With HSE06, we obtain for hexagonal Ba$_2$AgAuAs$_2$ (space group P$\bar{6}$m2) a bulk elastic modulus of 52 GPa.
Calculations on trigonal ordered Mo$_{0.5}$W$_{0.5}$Te$_2$ (space group P$\bar{3}$m1) (2/2 superlattice) with rVV10 (remark: doubtful) yield a κ$_L$ along the c axis at 300 K of 1.251 W/(m K).
Calculations on trigonal Be$_2$CdZnO$_4$ (space group P3m1) with MACE-MPA-0 (machine-learned potential) yield a ΔE$_f$ of -1.88 eV/atom.
With MS2, we obtain for C54 TiSi$_2$ (space group Fddd) a computed E$_g$ of 0.00 eV. In experiments on it, the band gap is 0 eV (face-centred orthorhombic, a metal, no gap).
With HISS, we obtain for LaYBi2 (space group C2/m) a cell volume per atom of 33.9 Å³/atom.
Calculations on CaPdBi2O6 (space group R3) with HSE06 yield a computed minimum direct energy gap of 2.523 eV.
Calculations on BaPb3Se4 (space group Cmmm) (on the lattice of BaPb3S4) with r2SCAN (remark: without LO-TO splitting) yield a maximum zone-center phonon frequency (no LO-TO splitting) of 173 1/cm.
Calculations on In2Ga6Se7S (space group P3m1) (+1% biaxial strain in the (0001) plane, other dimensions held) with optB86b-vdW yield a computed E$_g$ of 0.52 eV.
With r2SCAN, we obtain for hexagonal BaCuSn (space group P6$_3$/mmc) a cell volume per atom of 30.2 Å³/atom.
Calculations on tetragonal SrNbNO$_2$ (space group I4cm) (uniaxial strain ε = +1% along [110]) with PBEsol yield a computed E$_g$ of 1.07 eV. In the lab, unstrained SrNbNO2 (alloy, I4/mcm) shows a band gap of 1.9 eV (optical absorption edge).
Calculations on orthorhombic Sc$_4$MoWN$_8$ (space group F222) with r2SCAN+SOC yield a cell volume per atom of 12.9 Å³/atom.
Calculations on tetragonal MgPt$_2$In (space group I4/mmm) with LDA yield a lowest optical phonon frequency at Γ (imaginary shown as negative) of 85.00 1/cm.
Calculations on orthorhombic ordered Ba$_{0.75}$Ca$_{0.25}$ (space group Cmmm) with PBEsol yield a lowest optical phonon frequency at Γ (imaginary shown as negative) of 20.99 1/cm, an EPC constant λ of 0.353 and a conduction-electron mean free path at 300 K of 6.465 nm.
With r2SCAN, we obtain for monoclinic Ca$_2$VNi$_2$ (space group C2/m) a cell volume per atom of 19.8 Å³/atom.
With r2SCAN+D3(BJ), we obtain for triclinic Se$_4$I$_4$Br$_3$Cl (space group P1) a ΔE$_f$ of -0.27 eV/atom.
With GLLB-SC, we obtain for Sr4S3Se (space group Pm-3m) a computed E$_g$ of 4.84 eV.
With PBEsol, we obtain for trigonal Ca$_3$Mg$_2$Cu$_2$P$_4$ (space group P$\bar{3}$m1) a ΔE$_f$ of -0.92 eV/atom.
With r2SCAN, we obtain for rhombohedral PbZnS$_2$ (space group R$\bar{3}$m) a ΔE$_f$ of -0.62 eV/atom.
With r2SCAN, we obtain for trigonal YScAu$_2$Ge$_2$ (space group P3m1) a lattice parameter a of 4.374 Å, a lattice constant c of 7.157 Å, a ρ of 9.425 g cm⁻³ and a mean NN distance of 2.705 Å.
Calculations on tetragonal Hf$_2$Ru (space group P4/mmm) with MACE-MPA-0 (machine-learned potential) yield a ΔE$_f$ of -0.51 eV/atom.
Calculations on triclinic InFeF$_6$ (space group P$\bar{1}$) (uniaxial strain ε = -1.5% along [11$\bar{2}$0]) with HSE06 yield a magnetic moment per atom of 0.00 μ_B/atom.
Calculations on cubic Mg$_3$Ga (space group Pm$\bar{3}$m) with LDA yield a cell volume per atom of 19.3 Å³/atom.
Calculations on tetragonal PdNiSn$_4$ (space group P4/mmm) with LDA yield a ΔE$_f$ of -0.34 eV/atom.
With r2SCAN, we obtain for orthorhombic CaPtGe (space group Imm2) (under an applied pressure of 4.5 GPa) a density of states within about 0.2 eV of the Fermi energy of 0.331 states/eV per atom.